Calculated properties

In2Ga2SSe3 (space group P3m1), Cl substituting for S, 1 in 4 | PBE+D3(BJ) | cell parameter a: 3.886 angstrom | unit-cell edge length c: 16.21 angstrom | doped-site bond distance d_avg, averaged over the 3 nearest neighbours: 2.637 angstrom | volume change per atom: 1.516 %
TiNbRu2 (1 1 0) surface (space group #123), 8.7 Å thin film | DFT-PBE | mean nearest-neighbour distance: 2.632 angstrom | separation of the film's two opposite outermost atomic planes: 6.819 angstrom | shortest interatomic contact: 2.558 angstrom
germanium phosphide (GeP), two-dimensional crystal | DFT-PBEsol | calculated Eg: 1.54 eV
W3S5Se (space group #8) | GLLB-SC | harmonic average of the effective mass of holes over crystal directions: 0.728 m₀
alpha-gallium(III) nitride (10-10) surface, 8.3 Å thin film | MACE-MPA-0 (machine-learned potential) | surface energy: 1.49 J/m²
InGaSTe (space group #31) | DFT-PBE (remark: doubtful: it includes the strain energy of another functional's geometry) | heat of formation: -0.36 eV atom⁻¹
GeSnC2 (space group #160) | DFT-PBE | heat of formation: 0.70 eV atom⁻¹
CdO (space group F-43m), (110) surface, 9.1 Å film | r2SCAN+D4 (remark: doubtful: it includes the strain energy of another functional's geometry) | surface energy: 0.97 J/m²; vs experiment: CdO (Fm-3m): mean surface energy = 0.5 J/m² (rough surface enthalpy from heat of dissolution of powder, heat of solution calorimetry)
M'-type yttrium tantalate | DFT-PBE | cell parameter a: 5.145 angstrom | lattice constant b: 5.536 angstrom | unit-cell edge length c: 5.333 angstrom | volumetric mass density: 7.347 g/cm³ | mean nearest-neighbour distance: 1.987 angstrom | β (conventional cell): 96.45 degrees; vs experiment: a = 5.109, c = 5.296 Å (powder, synchrotron X-ray diffraction, on the paper's own axes); YTaO4 (M' monoclinic, P2/c): density = 7.55 g/cm³ (lightly doped phosphor)
InGa2Al2Sb5 (space group #160) | DFT-PBE | atomic volume: 31.4 A^3/atom
TiCrS4 (space group #10) | rev-vdW-DF2 | atomic volume: 17.6 A^3/atom
In3Ga2PAs4 (space group #8), neutral indium monovacancy (VIn) (next to 3 As and 1 P), vs. pure elements, 30 atoms/cell | SCAN (remark: doubtful: it includes the strain energy of another functional's geometry) | ΔEf: 3.83 eV
Ga8Se7S (space group #156) | PBE0@PBE | calculated maximum gap around the Fermi energy: 2.166 eV | calculated HOMO-LUMO energy gap ΔEHL: 2.166 eV
LiAg2Cd (space group Fm-3m) | DFT-PBEsol | cell parameter a: 6.460 angstrom | volumetric mass density: 8.255 g/cm³ | mean nearest-neighbour distance: 2.797 angstrom | shortest interatomic contact: 2.797 angstrom
SnSiO4 (space group #20), bismuth-for-tin substitution (BiSn), 1 of 4 replaced | DFT-PBEsol | net magnetic moment of the simulation cell (spin only): 1 μ_B | highest spin magnetic moment among all atomic sites: 0.216 μ_B
Pt2Ru3 (space group #139), palladium-for-platinum substitution (PdPt), -0.8% equibiaxial strain parallel to (001), Pd doping level 25% | LAK | DOS near EF (about ±0.4 eV): 1.067 states/eV per atom
Ga3P2As (space group #36), zinc-for-gallium substitution (ZnGa) (site 2 of 3), 16.7% Zn doping | DFT-PBE | calculated maximum gap around the Fermi energy: 1.020 eV | calculated HOMO-LUMO energy gap ΔEHL: 0.000 eV
wurtzite magnesium telluride, neutral interstitial hydrogen atom (H_i), 36 atoms/cell | revTPSS (remark: doubtful: the moment doesn't fit the electron count, so bands are partly filled on this k-mesh) | net magnetic moment of the simulation cell (spin only): 0.500 μ_B | highest spin magnetic moment among all atomic sites: 0.048 μ_B
trigonal tellurium (0001) surface, 13.9 Å thin film | rSCAN (remark: doubtful: it includes the strain energy of another functional's geometry) | surface energy: 0.52 J/m²
AlGaMgO4 (space group #74) | r2SCAN+rVV10 | heat of formation: -2.86 eV atom⁻¹
TcNi (space group #123) | DFT-PBE (remark: doubtful: it includes the strain energy of another functional's geometry) | ΔE_mix vs. Fm-3m Tc and Fm-3m Ni: -0.579 meV per atom
BaSnTi2O6 (space group #107) | rSCAN (remark: doubtful) | electron band mass: 1.12 m₀
SnGe4S7Se3, two-dimensional crystal | DFT-PBE (remark: doubtful) | electron affinity: 5.63 eV
selenium (Se) (space group #5), substitutional antimony impurity (SbSe) (site 2 of 2), +2% biaxial strain in the (11-20) plane, 1/24 doping | DFT-r2SCAN (remark: doubtful: it includes the strain energy of another functional's geometry) | substitution energy E_sub: -0.20 eV
Si7Ge (space group P-43m), neutral Ge vacancy, 32-atom cell, Si-rich | DFT (LDA) (remark: doubtful: it includes the strain energy of another functional's geometry) | ΔEf: 3.96 eV
β-GaAlO3 (1 0 0) surface (space group #12), 5.9 Å thin film | PBE0@PBE | electron affinity: 3.11 eV
AlSb (space group F-43m), Cd substituting for Al, 1 in 27 | DFT-PBEsol | calculated maximum gap around the Fermi energy: 1.058 eV | calculated HOMO-LUMO energy gap ΔEHL: 0.000 eV; vs experiment: undoped AlSb (sphalerite, F-43m): band gap = 1.6 eV (298 K)
GeSiN2O (space group #8), neutral germanium monovacancy (VGe), -1.5% biaxial strain in the (001) plane of the ordered structure, 35-atom supercell | DFT-PBE | mean radial displacement of the defect's first coordination shell (positive outward): 0.124 angstrom | max. displacement of host atoms: 0.442 angstrom
HfRe2S3Se3, sheet | DFT-PBEsol (remark: doubtful: the cell and its end members may not have kept one structure) | E_mix (reference: HfSSe and ReSSe sheets of the same type): -219.8 meV per atom
ZnSiO3 (space group C2/m), neutral Zn vacancy, 30-atom cell | HSE03 | calculated maximum gap around the Fermi energy: 3.652 eV | calculated HOMO-LUMO energy gap ΔEHL: 0.000 eV | net magnetic moment of the simulation cell (spin only): 2 μ_B | highest spin magnetic moment among all atomic sites: 0.460 μ_B
Sn2GeSeTe2 (space group #156) | DFT-PBEsol | atomic volume: 27.8 A^3/atom
L12 MgAg3 (1 1 1) surface (space group #221), 4.7 Å thin film | r2SCAN+D4 | calculated Eg: 0.00 eV